Calculated properties

D03 LaMg3 was studied in PBE, where its atomic volume equals 26.4 Å^3/atom. In experiments on it, the volume is 26.29 Å³/atom (diffraction).

Within PBE, Ti3HfSi3Ge (Pm) (+3.6% biaxial strain in the (010) plane) is found to have an atomic volume of 16.5 Å^3/atom.

matlockite-type BaFI (P4/nmm) (-1.5% uniaxial strain along [110]) was studied in PBE+D3(BJ) (remark: doubtful: it relaxed to a cell whose proportions differ from the given one's by over 8%), where its atomic volume equals 28.7 Å^3/atom. Experimentally, unstrained BaFI (P4/nmm) has a volume of 28.74 Å³/atom (diffraction).

GeO2 (P2_13) was studied in MACE-MPA-0 (machine-learned potential), where its atomic volume equals 17.1 Å^3/atom. Experiment gives GeO2 (P42/mnm) a volume of 9.26 Å³/atom (diffraction).